Task: estimate the LAK result for FeCo₄Ni (space group P3m1, No. 156).
Answer: net spin moment 1.80 Bohr magnetons per atom

Q: What does DFT (r2SCAN) give for Rb2K2Ag2AsP (space group Pm) (remark: doubtful: two programs disagree under PBEsol)?
A: The harmonic mean of the directional hole effective masses is 2.747 m_0.

Q: What does DFT (r2SCAN) give for LiYPtSn (space group F-43m, No. 216)?
A: The D_calc is 9.030 g/cm^3, the average nearest-neighbor distance is 2.903 angstrom, the cell parameter a is 6.704 angstrom and the mean bond length between the Y site and its 8 nearest neighbours is 2.903 angstrom.

Q: What does DFT (LDA) give for VFe₂Rh (space group I4/mmm, No. 139)?
A: The net spin moment is 0.32 Bohr magnetons per atom.

Task: estimate the r2SCAN+SOC result for ordered ZrZnAl₀.₅In₁.₅ (space group Fmmm, No. 69).
Answer: density of states within about 0.4 eV of the Fermi energy 0.253 states/eV per atom

Task: estimate the DFT-PBEsol result for CoPdCu2N (space group P4/mmm) (-1.5% biaxial strain in the (001) plane) (remark: doubtful).
Answer: density of states within about 0.2 eV of the Fermi energy 0.682 states/eV per atom and ΔE vs. the undeformed cell 5.113 meV/atom

Task: estimate the DFT (r2SCAN) result for α-GeTe (space group R3m) (-1% uniaxial strain along [1-100]).
Answer: ΔE vs. the undeformed cell 0.588 meV/atom and applied uniaxial stress (σ > 0 for tension) -0.669 GPa

Task: estimate the DFT-PBEsol result for YGaO₃ (space group R-3c, No. 167) (using the LaGaO₃ cell parameters).
Answer: lowest zone-center optical phonon frequency (negative if imaginary) -146.6 cm-1, average ε∞ 4.774, long-wavelength refractive index n∞ averaged over polarisation directions 2.185 and birefringence (ne − no) -0.074

Task: estimate the PET-OMAD-S (machine-learned potential) result for Ir2CuPtAl4 (space group C222).
Answer: bulk modulus 187 GPa

Q: What does Hartree-Fock give for Ca₂Zn₂O₂SeTe (space group P3m1, No. 156)?
A: The computed lowest direct bandgap is 7.738 eV.

Q: What does DFT-PBEsol give for V4Pt (space group R-3m)?
A: The bulk modulus is 229 GPa.

Q: What does hybrid DFT (HSE06) give for RbFeSe2 (space group C2/c)?
A: The computed energy band gap is 2.15 eV.

Q: What does HLE16 give for PbTa2O6 (space group P4/mmm) (+2.25% uniaxial strain along [001], other dimensions held)?
A: The computed lowest direct bandgap is 2.377 eV.

Task: estimate the vdW-DF-cx result for Ca₂Pd₂Cd (space group Immm, No. 71).
Answer: computed energy band gap 0.00 eV

Q: What does DFT (r2SCAN) give for CdZn₂STe₂ (space group I-4m2, No. 119) (uniaxial strain ∥ [001]: +1.5%)?
A: The lowest zone-center optical phonon frequency (negative if imaginary) is 39.42 cm-1.

Q: What does hybrid DFT (HSE06) give for wurtzite gallium mononitride?
A: The V/N is 11.4 Å^3/atom.
In the lab, it shows a volume of 11.52 Å³/atom (diffraction).

Q: What does vdW-DF-C09 give for SrLaAg₂Ga₂ (space group P-3m1, No. 164) (uniaxial strain ∥ [11-20]: +1.2%)?
A: The V/N is 24.2 Å^3/atom.

Task: estimate the optPBE-vdW result for silicon(IV) oxide (space group P2₁/c, No. 14).
Answer: computed lowest direct bandgap 5.571 eV
Experiment gives SiO2 (P42/mnm) an optical gap of 8.75 eV (single crystal, 290 K, optical absorption threshold).

Q: What does BLYP give for MgHfIrIn (space group F-43m, No. 216)?
A: The V/N is 19.3 Å^3/atom.

Task: estimate the r2SCAN+D3(BJ) result for Cu₂PbCl₆ (space group R3, No. 146).
Answer: ΔEf -0.82 eV per atom

Q: What does DFT (r2SCAN) give for ordered Ga₀.₂₅In₀.₇₅N (space group Pmn2₁, No. 31)?
A: The computed energy band gap is 0.44 eV.

Q: What does r2SCAN50+SOC give for ordered Mg₀.₂₅Hg₀.₇₅S₀.₇₅Se₀.₂₅ (space group R3m, No. 160)?
A: The computed lowest direct bandgap is 2.605 eV.

Task: estimate the AM05 result for LaPt₂CuSi₂ (space group P-3m1, No. 164) (using the LaPt₂PdSi₂ cell parameters).
Answer: density of states within about 0.2 eV of the Fermi energy 0.545 states/eV per atom

Q: What does optPBE-vdW give for Ag₅In (space group P-6m2, No. 187)?
A: The ΔEf is 0.04 eV per atom.